DFT results

When Rb3NaMo2O8 (P-3m1) is measured, the optical gap is 4.84 eV (UV-vis-NIR diffuse reflectance edge). We ran r2SCAN meta-GGA on Rb3NaMo2O8 in P-3m1 and found that its calculated energy gap is 5.0 eV.